2H beta-CuCNS, lead dopant on a copper site, 1/8 substitution by r2SCAN → total magnetic moment per cell 1 Bohr magnetons, largest single-site spin moment (m_max) 0.173 Bohr magnetons
Sn2Ge6Se7Te (space group No. 6), neutral germanium vacancy (site 5 of 6), supercell size: 32 atoms, reference: pure elements by rVV10 (remark: doubtful: the cells may differ in a second way, such as a distortion that only some of them made, so their differences needn't come from the stated change) → defect formation energy 1.20 eV
Au4Ag (space group No. 87) by PBEsol → elastic stiffness c33 185.8 GPa, elastic stiffness c44 41.57 GPa, VRH Poisson's ratio 0.415
In4GaAs5 (space group No. 160), (11-20) slab, thickness t = 6.4 Å by HSE06 → computed lowest direct bandgap 1.339 eV; vs measured: In0.8Ga0.2As (alloy, zinc blende, F-43m): band gap = 0.51 eV (film, 300 K, photoluminescence)
Ti3VAl2C2 (space group P-3m1) by WC → density of electronic states g(E) within roughly 0.4 eV on either side of the Fermi level 0.462 states/eV per atom
HfZr5VSb2 (space group No. 38) by PBEsol+DMFT → largest local d moment surviving at long times in the paramagnet 0.242 Bohr magnetons, instantaneous d-shell moment (maximum over sites) 1.902 Bohr magnetons, quasiparticle mass enhancement factor m*/mb 1.055
In2Al3P3As2 (space group No. 8) by HSE06 → volume 23.4 Å^3/atom
FeAl5 (space group No. 51), (001) slab, thickness t = 6.9 Å by r2SCAN → E_vac − EF 4.32 eV
PdSi3P4 (space group No. 121), germanium dopant on a silicon site (site 2 of 2), 1/12 substitution by MS2 → computed maximum gap around the Fermi energy 0.581 eV, computed gap between the highest occupied and lowest unoccupied levels 0.581 eV
tantalum diboride (space group No. 141) by rVV10 (remark: doubtful: it includes the strain energy of another functional's geometry) → ΔHf -0.54 eV atom⁻¹; vs measured: TaB2 (P6/mmm): formation enthalpy = -209.2 kJ/mol, or -0.72274 eV/atom (298 K)
LiNbO3-type magnesium metatitanate, lead dopant on a titanium site, 1/8 substitution by HSE06 → computed maximum gap around the Fermi energy 4.322 eV, computed gap between the highest occupied and lowest unoccupied levels 4.322 eV; vs measured: undoped MgTiO3 (R-3): band gap = 3.7 eV (298 K)
tin monoselenide (space group No. 11), free-standing 2D crystal, 1L by r2SCAN (remark: doubtful: the cells may differ in a second way, such as a distortion that only some of them made, so their differences needn't come from the stated change) → electron band mass 0.12 m_0
InAl4PSb4 (space group No. 82), (100) slab, thickness t = 14.4 Å by MGGAC → ionization energy 5.55 eV
In8Al2As8BiSb (space group No. 6) by r2SCAN → ΔHf -0.35 eV atom⁻¹
TiNiZnIn (space group No. 216), (110) slab, thickness t = 8.7 Å by r2SCAN → surface energy 1.22 J/m2
MnRu2Sn (space group No. 225), (110) slab, thickness t = 8.7 Å by r2SCAN (remark: not the ground state) → mean distance to the closest neighbouring atom 2.625 Å, separation of the film's two opposite outermost atomic planes 7.051 Å, minimum interatomic distance 2.563 Å
Ga5PAs3Sb (space group No. 160) by PET-OMat-S (machine-learned potential) → softest optical mode frequency at q = 0 (negative if unstable) 38.29 cm-1
MoAl3Cu2 (space group No. 44) by r2SCAN → density of electronic states g(E) within roughly 0.4 eV on either side of the Fermi level 0.324 states/eV per atom
Ba2Mg17 (space group R-3m), Sr substituting for Ba, 1 in 4 by MS2 → density of electronic states g(E) within roughly 0.4 eV on either side of the Fermi level 0.504 states/eV per atom
CsRbZn2P2 (space group No. 164), potassium dopant on a cesium site, 1/4 substitution by rev-vdW-DF2 (remark: doubtful: it includes the strain energy of another functional's geometry) → ΔE_sub 0.10 eV
Ca2SnTe3 (space group No. 71), (010) slab, thickness t = 9.5 Å by r2SCAN → surface energy 0.33 J/m2
KUF6 (space group No. 148), (11-20) slab, thickness t = 11.5 Å by PET-OMat-S (machine-learned potential) → surface energy 0.03 J/m2
LaFe2Si (space group No. 160), neutral iron vacancy (site 2 of 2), 32 atoms/cell by MGGAC → density of electronic states g(E) within roughly 0.4 eV on either side of the Fermi level 0.690 states/eV per atom, electron spin polarization in an energy window around EF -32.98 %, largest single-site spin moment (m_max) 2.689 Bohr magnetons
HfSnPtSe6 (space group No. 8), neutral selenium vacancy (next to 1 Hf and 2 Sn), 27 atoms/cell by HISS → computed maximum gap around the Fermi energy 1.228 eV, computed gap between the highest occupied and lowest unoccupied levels 1.228 eV